Compound, Space group, Case, Theory, Remark, Highest-frequency Γ mode without LO–TO splitting [cm^-1], measured
SrLi2GeS2Se2, C2, "+2% biaxial strain in the (001) plane, other dimensions held", DFT-PBEsol, without LO-TO splitting, 368, -
monoclinic Ag2CO3, "P21/m, monoclinic", -, DFT-PBEsol, without LO-TO splitting, 1496, -
monoclinic NaK3N4Cl2, "Cm, monoclinic", -, DFT-r2SCAN, without LO-TO splitting, 1928, -
tetragonal GaPt2Mg, "P4/mmm, tetragonal", -, DFT-r2SCAN, without LO-TO splitting, 300, -
cubic Ag2ScY, "Fm-3m, cubic", -, DFT-r2SCAN, without LO-TO splitting, 180, -
tetragonal MgGeP2, "I-42d, tetragonal", -, PET-OMAD-S (machine-learned potential), without LO-TO splitting, 374, -
MgZrN2, Pnma, -, DFT-r2SCAN, without LO-TO splitting, 735, -
orthorhombic NbFeO4, "Pnc2, orthorhombic", same cell size and shape as ScNbO4, DFT-HSE06, without LO-TO splitting, 815, "unstrained NbFeO4 (monoclinic, ordered wolframite type, P2/c): highest zone-centre phonon = 818 cm⁻¹ (powder, Raman)"
rhombohedral MoSe2, "R-3m, rhombohedral", -, rVV10, without LO-TO splitting, 280, "MoSe2 (monolayer, P63/mmc): highest zone-centre phonon = 355.1 cm⁻¹ (monolayer, 4 K, near-resonant Raman)"
Ti3Mo2, R-3m, -1% biaxial strain in the (0001) plane, HISS, without LO-TO splitting, 273, -
quaternary Heusler SnNiCoMn, -, biaxially strained by -1% in the (001) plane, MACE-MPA-0 (machine-learned potential), without LO-TO splitting, 208, -
trigonal Zn2KRbP2, "P-3m1, trigonal", -, DFT-PBEsol, without LO-TO splitting, 325, -
hexagonal InWTiC, "P63mc, hexagonal", -, PET-OMat-S (machine-learned potential), without LO-TO splitting, 667, -
hexagonal AlHf2, "P-62m, hexagonal", -, SOGGA, without LO-TO splitting, 328, -
r-BN, R3m, -, GFN1-xTB (tight binding), without LO-TO splitting, 1255, "highest zone-centre phonon = 1366 cm⁻¹ (rhombohedral, ABC stacking, powder, Raman spectroscopy)"
rhombohedral V2CGe, "R-3m, rhombohedral", -, SevenNet-0 (machine-learned potential), without LO-TO splitting, 499, -
trigonal InGaAsSb, "P3m1, trigonal", biaxially strained by +1.5% in the (11-20) plane, BEEF-vdW, without LO-TO splitting, 226, -
IrRh, P-6m2, -, DFT-r2SCAN, without LO-TO splitting, 223, -
monoclinic BaAsH, "P21/m, monoclinic", -, PBEsol+SOC, without LO-TO splitting, 1867, -
tetragonal Bi2OS2, "P4/nmm, tetragonal", biaxially strained by -1.5% in the (110) plane, MACE-MPA-0+D3(BJ) (machine-learned potential), without LO-TO splitting, 517, -
Pb6S3SeTe2, C2/m, +5.4% shear strain between [010] and [100], DFT-HSE06, without LO-TO splitting, 200, -
tetragonal Sn3Ge2Pb, "I-4m2, tetragonal", -, DFT-PBEsol, without LO-TO splitting, 209, -
In2AlNAs2, P3m1, -, DFT-HSE06, without LO-TO splitting, 696, -
rhombohedral AuGeAs, "R3m, rhombohedral", -, PET-MAD-S 1.6+D3(BJ) (machine-learned potential), without LO-TO splitting, 316, -